Simulation summary

formula, space group, system, experiment, theory, volume [Å³/atom]
cuprite Cu₂O, -, -, volume = 12.97 Å³/atom (diffraction), rigid-ion Morse (force field), 13.0
B19 TiPt, -, -, TiPt (Pm-3m): volume = 16.26 Å³/atom (diffraction), DFT (PBEsol), 15.1
rock-salt NaBr, Fm3̄m, under an applied pressure of 1 GPa, NaBr (Fm-3m) at ambient pressure: volume = 26.64 Å³/atom (diffraction), PBEsol+D3(BJ), 23.7
delafossite CuAlO₂, R3̄m, (0001)-plane biaxial strain: -1%, unstrained CuAlO2 (R-3m): volume = 10.04 Å³/atom (diffraction), PET-OMat-S (machine-learned potential), 10.0
wurtzite ZnO, -, under an applied pressure of 2 GPa, "ZnO (P63mc) at ambient pressure: volume = 11.90 Å³/atom (293 K, diffraction)", DFT (PBE), 12.2
NbRuSb half-Heusler, -, -, -, PET-OMAD-S (machine-learned potential), 19.1
ordered Mg₀.₅Zn₀.₅Se, P3m1, (0001)-plane biaxial strain: -1%, -, DFT-LDA, 23.2
ordered PbSe₀.₅S₀.₅, P4/mmm, -, -, PET-OMAD-S (machine-learned potential), 27.1
LiZnP, F4̄3m, under an applied pressure of 8 GPa, LiZnP (F-43m) at ambient pressure: volume = 16.08 Å³/atom (diffraction), DFT (PBEsol), 13.9
Sn₂Ge, Fm3̄m, -, -, DFT (PBEsol), 26.9
alpha-Pt₂Si, -, +0.75% [100] uniaxial strain, unstrained Pt2Si (I4/mmm): volume = 15.49 Å³/atom (diffraction), DFT (PBE), 15.9
cubic Mg₂Ge, -, -, -, DFT (PBEsol), 21.4
Na2Te, Fm-3m, -3% uniaxial strain along [001], unstrained Na2Te (Fm-3m): volume = 32.42 Å³/atom (diffraction), DFT (PBEsol), 31.4
B32 LiGa, -, -, volume = 14.54 Å³/atom (diffraction), r2SCAN meta-GGA, 14.7
fluorite-type HgF₂, -, -1.6% [111] uniaxial strain, unstrained HgF2 (Fm-3m): volume = 14.17 Å³/atom (diffraction), MACE-MPA-0 (machine-learned potential), 15.2
wurtzite ZnS, -, -, volume = 19.81 Å³/atom (diffraction), DFT (PBE), 20.3
SrAlSiH, P3m1, (0001)-plane biaxial strain: -1.5%, -, PBEsol+D3(BJ), 17.3
B2 ZnY, Pm-3m, -, volume = 22.56 Å³/atom (diffraction), AM05, 22.0
zinc-blende CdSe, F-43m, +1.6% biaxial strain in the (001) plane, unstrained CdSe (P63mc): volume = 28.05 Å³/atom (diffraction), Stillinger-Weber (force field), 28.2
ordered AlAs₀.₅P₀.₅, P3m1, -, -, PET-OMAD-S (machine-learned potential), 21.6
fluorite-type PtSn₂, Fm3̄m, -, volume = 22.25 Å³/atom (diffraction), PW91, 23.5
rock-salt ZrN, -, (001)-plane biaxial strain: -2%, unstrained ZrN (Fm-3m): volume = 11.99 Å³/atom (diffraction), DFT (PBE), 11.8
K₃Sb, P6₃/mmc, -, volume = 42.02 Å³/atom (diffraction), DFT (PBEsol), 41.9
rock-salt PbS, -, (001)-plane biaxial strain: +2.4%, "unstrained PbS (Fm-3m): volume = 25.91 Å³/atom (150 K, diffraction)", DFT-LDA, 25.6
ZnGeN2, R-3m, -1.2% biaxial strain in the (0001) plane, unstrained ZnGeN2 (Pna21): volume = 11.40 Å³/atom (diffraction), DFT (PBE), 9.8
ordered Cs₀.₅Na₀.₅Cl, P4/mmm, -, -, DFT-LDA, 32.1
WAlB MAB phase, -, -, -, DFT (PBEsol), 11.5
bcc Ba, -, under an applied pressure of 6 GPa, "Ba (Im-3m) at ambient pressure: volume = 62.50 Å³/atom (5 K, diffraction)", DFT-LDA, 36.8
Ru₂IrNi, P6̄m2, -, -, DFT (PBEsol), 12.9
ordered Mg₀.₅Zn₀.₅O, R3̄m, (112̄0)-plane biaxial strain: +0.75%, -, PET-OMAD-S (machine-learned potential), 9.6
cubic double perovskite Ba₂ZnWO₆, -, -, volume = 13.37 Å³/atom (diffraction), DFT (PBEsol), 13.2
TiTaCN, P4/mmm, -, -, PET-OMAD-S (machine-learned potential), 10.2